{"formula": "rhombohedral Ni3C", "xc": "r²SCAN", "magnetic moment per atom [μ_B/atom]": 0.0}
{"formula": "CrFeNi2", "sg": "P4/mmm", "xc": "r²SCAN", "magnetic moment per atom [μ_B/atom]": 0.0}
{"formula": "MgFeF4", "sg": "Cmmm", "xc": "r2SCAN+U", "calculated density [g/cm³]": 3.73, "energy above the convex hull of competing phases [meV/atom]": 13}
{"formula": "Zr5AlSb3", "sg": "P6_3/mcm", "xc": "PET-MAD corrected by r2SCAN", "latent heat of fusion per unit volume of the cold crystal [kJ/cm³]": 2.13}
{"formula": "Ba5In4Te4S7", "sg": "Imm2", "xc": "HSEsol", "formation energy from the elements [eV per atom]": -1.5}
{"formula": "HgTlSi5As3", "sg": "R3m", "xc": "r2SCAN+rVV10", "calculated density [g/cm³]": 5.12, "energy above the convex hull of competing phases [meV/atom]": 111, "density of states at the Fermi level [per eV per atom]": 0.00}
{"formula": "AgGaP2Se6", "sg": "P-31c", "experimental value": "AgGaP2Se6 (α, orthorhombic, Pbca): band gap = 2.6 eV", "xc": "HSE06", "calculated direct gap Eg^dir [eV]": 1.44}
{"formula": "MnSbO4", "sg": "I4_1/a", "xc": "HSE06+D3", "calculated direct gap Eg^dir [eV]": 2.67, "calculated density [g/cm³]": 6.07}
{"formula": "CuMnO3", "sg": "R3c", "xc": "r²SCAN", "calculated density [g/cm³]": 5.85, "energy above the convex hull of competing phases [meV/atom]": 93, "E_coh [eV per atom]": 4.55, "density of states at the Fermi level [per eV per atom]": 0.36}
{"formula": "Fe3As2P4", "sg": "Pnnm", "xc": "HSE06", "calculated direct gap Eg^dir [eV]": 1.53}
{"formula": "Zr2O3Se", "sg": "P-3m1", "xc": "r²SCAN", "calculated density [g/cm³]": 5.81, "E_coh [eV per atom]": 6.88}
{"formula": "Cs2TlI7", "sg": "I4/mmm", "xc": "r2SCAN+rVV10", "cell volume per atom [Å^3/atom]": 50}
{"formula": "FeIrSi", "sg": "P-62m", "xc": "r²SCAN", "magnetic moment per atom [μ_B/atom]": 1.0}
{"formula": "BHF2", "sg": "P41212", "xc": "HSE06", "calculated direct gap Eg^dir [eV]": 9.29}
{"formula": "LiMnSnS4", "sg": "P4122", "xc": "r²SCAN", "calculated density [g/cm³]": 3.62, "energy above the convex hull of competing phases [meV/atom]": 14, "E_coh [eV per atom]": 3.72}
{"formula": "Hf3Os3BeSi2", "sg": "P-62m", "xc": "r²SCAN", "calculated density [g/cm³]": 14.56, "energy above the convex hull of competing phases [meV/atom]": -40, "E_coh [eV per atom]": 7.15, "density of states at the Fermi level [per eV per atom]": 0.19}
{"formula": "Ba3Bi2O6", "sg": "I4/mmm", "xc": "r²SCAN", "cell volume per atom [Å^3/atom]": 19}
{"formula": "CaMg2As2", "sg": "P-3m1", "xc": "GLLB-SC", "calculated GLLB-SC direct–fundamental gap difference [eV]": 0.49}
{"formula": "NaSrP", "sg": "P-62m", "xc": "r²SCAN", "calculated density [g/cm³]": 3.10, "energy above the convex hull of competing phases [meV/atom]": -82, "E_coh [eV per atom]": 3.08}
{"formula": "CsCuBr3", "sg": "I4/mmm", "experimental value": "CsCuBr3 (C2221): volume = 30.98 Å³/atom (diffraction)", "xc": "HSEsol", "cell volume per atom [Å^3/atom]": 30}
{"formula": "CsZnFeTe3", "sg": "Ama2", "xc": "r2SCAN linear response", "magnon band width W_mag (linear-response method) [meV]": 201, "Curie-Weiss temperature from linear response [K]": -1711, "spin-wave speed c from linear-response exchange parameters [km s⁻¹]": 93.2}
{"formula": "CsBaAlF6", "sg": "F-43m", "xc": "r²SCAN", "calculated density [g/cm³]": 4.64, "E_coh [eV per atom]": 5.10}
{"formula": "EuP2N4", "sg": "I-4", "xc": "PBE", "formation energy from the elements [eV per atom]": -0.7}
{"formula": "anti-ThCr2Si2-type La2BiO2", "xc": "r2SCAN+rVV10", "formation energy from the elements [eV per atom]": -3.0}